Simulation summary

- Ba3AlAs3 [#64]: HSE06@PBE computed largest gap near E_F 1.276 eV, computed energy gap between occupied and unoccupied states 1.276 eV
- Ge3Si3N8 [R3], neutral Ge-on-Si antisite, 28-atom cell: GGA-PBE computed largest gap near E_F 2.736 eV, computed energy gap between occupied and unoccupied states 2.736 eV
- HfZrS3Se [#156], S_i^× center, 24-atom simulation cell: LDA computed largest gap near E_F 0.398 eV, computed energy gap between occupied and unoccupied states 0.398 eV
- Zr3GeO8 [#121], Ta_Zr center (4-fold site), substituted fraction x = 1/6: GGA-PBEsol computed largest gap near E_F 3.461 eV, computed energy gap between occupied and unoccupied states 0.000 eV
- MgZn7O8 [Pm], neutral O vacancy (site 3 of 8), 32-atom cell: HSE computed largest gap near E_F 2.227 eV, computed energy gap between occupied and unoccupied states 2.227 eV
- Mg3ZnS2Te2 [#35], S_i^× center, 32-atom simulation cell: HSE06@PBE computed largest gap near E_F 2.577 eV, computed energy gap between occupied and unoccupied states 2.577 eV
- zincblende AlP, Ga_Al center, substituted fraction x = 1/16: HSE06@PBE computed largest gap near E_F 2.335 eV, computed energy gap between occupied and unoccupied states 2.335 eV [experimental value: undoped AlP (zincblende, F-43m): band gap = 2.45 eV (298 K, indirect)]
- Mg2CdZnO4 [#123], Cd_Zn^× center, 32-atom simulation cell: HSE03 computed largest gap near E_F 1.712 eV, computed energy gap between occupied and unoccupied states 1.712 eV
- CdAl2Se4 [I41/amd]: GGA-PBEsol computed largest gap near E_F 1.406 eV, computed energy gap between occupied and unoccupied states 1.406 eV [experimental value: CdAl2Se4 (I-4): band gap = 3.08 eV (13 K, optical energy gap)]
- MoRe2Se4 [#1]: HSE computed largest gap near E_F 1.709 eV, computed energy gap between occupied and unoccupied states 1.709 eV
- HfTiO4 [#4], O_i^× center, 24-atom simulation cell: HSE computed largest gap near E_F 4.008 eV, computed energy gap between occupied and unoccupied states 4.008 eV [experimental value: HfTiO4 (orthorhombic, Pbcn): optical gap = 3.42 eV (film, annealed, indirect allowed transition, XPS Hf:Ti 0.38:0.62, optical absorption)]
- MgRh2O4 [#141], Cr_Rh center, substituted fraction x = 1/8: HSE computed largest gap near E_F 3.081 eV, computed energy gap between occupied and unoccupied states 3.081 eV, net spin magnetisation per cell 3 μ_B, highest spin magnetic moment among all atomic sites 2.906 μ_B
- CsTlClI [#99]: HSE computed largest gap near E_F 3.253 eV, computed energy gap between occupied and unoccupied states 3.253 eV
- In2Ga2SSe3 [#156]: HSE06@PBE computed largest gap near E_F 1.234 eV, computed energy gap between occupied and unoccupied states 1.234 eV
- rutile TiO2, O_i^× center, 24-atom simulation cell: HSE computed largest gap near E_F 3.596 eV, computed energy gap between occupied and unoccupied states 3.596 eV [experimental value: undoped TiO2 (rutile, P42/mnm): band gap = 3.0 eV (bulk)]
- Mo2SSe2Te [#156]: r²SCAN computed largest gap near E_F 0.587 eV, computed energy gap between occupied and unoccupied states 0.587 eV
- CaRh2O4 [Fd-3m]: TASK computed largest gap near E_F 1.803 eV, computed energy gap between occupied and unoccupied states 1.803 eV
- CdZn4Se5 [Cm], S substituting for Se (site 5 of 5), 1 in 15: HSE computed largest gap near E_F 2.143 eV, computed energy gap between occupied and unoccupied states 2.143 eV [experimental value: Cd0.2Zn0.8Se (alloy, zincblende, F-43m): band gap = 2.37 eV (film, 300 K, spectroscopic ellipsometry)]
- W2Se3Te [#156], I_Te center, substituted fraction x = 1/4: GGA-PBE computed largest gap near E_F 0.548 eV, computed energy gap between occupied and unoccupied states 0.000 eV
- Cd2HgS3 [P3m1], Se substituting for S (site 3 of 6), 1 in 18: HSE06@PBE computed largest gap near E_F 1.144 eV, computed energy gap between occupied and unoccupied states 1.144 eV
- GeBiSbS4 [R3m], neutral Cu interstitial, 28-atom cell: rVV10 computed largest gap near E_F 0.237 eV, computed energy gap between occupied and unoccupied states 0.000 eV
- HInO2 [Pmn21]: r²SCAN computed largest gap near E_F 2.543 eV, computed energy gap between occupied and unoccupied states 2.543 eV [experimental value: optical gap = 3.7 eV (at an unstated temperature, by diffuse reflectance, on a powder)]
- Al3As2Sb [#119], Vac_As^× center, 54-atom simulation cell: r²SCAN computed largest gap near E_F 0.507 eV, computed energy gap between occupied and unoccupied states 0.000 eV
- Ga4AlAs5 [#8]: PBE+D3 computed largest gap near E_F 0.372 eV, computed energy gap between occupied and unoccupied states 0.372 eV [experimental value: Al0.2Ga0.8As (alloy, F-43m): band gap = 1.7 eV (film, host layers of quantum well solar cell)]
- CsTlClBr [#99], Pb_Tl center, substituted fraction x = 1/8: GGA-PBEsol computed largest gap near E_F 2.652 eV, computed energy gap between occupied and unoccupied states 0.000 eV
- 2H-MoSe2 [P63/mmc], neutral Se-on-Mo antisite, 24-atom cell: revTPSS (remark: doubtful: the moment doesn't fit the electron count, so bands are partly filled on this k-mesh) computed largest gap near E_F 0.271 eV, computed energy gap between occupied and unoccupied states 0.000 eV [experimental value: undoped MoSe2 (P63/mmc): band gap = 1.09 eV]
- W2S3Se [P3m1], As substituting for S (site 3 of 3), 1 in 12: LDA computed largest gap near E_F 0.626 eV, computed energy gap between occupied and unoccupied states 0.000 eV
- GeSi5 [#10], B_Si center (site 5 of 5), 10% B doping: GGA-PBEsol computed largest gap near E_F 0.223 eV, computed energy gap between occupied and unoccupied states 0.000 eV
- ScInGaAlO6 [R3]: HSE03 computed largest gap near E_F 4.532 eV, computed energy gap between occupied and unoccupied states 4.532 eV
- MgZnO2 [#156], Vac_O^× center (next to 1 Mg and 3 Zn), 36-atom simulation cell: PBE+D3(BJ) computed largest gap near E_F 2.069 eV, computed energy gap between occupied and unoccupied states 2.069 eV [experimental value: MgZnO2 (alloy, P63mc): band gap = 4.5 eV (film)]
- SnGe4Te5 [#8]: revTPSS computed largest gap near E_F 0.404 eV, computed energy gap between occupied and unoccupied states 0.404 eV
- GeSi5N8 [#82], Bi_Si center (site 2 of 2), substituted fraction x = 1/10: LDA computed largest gap near E_F 1.673 eV, computed energy gap between occupied and unoccupied states 0.000 eV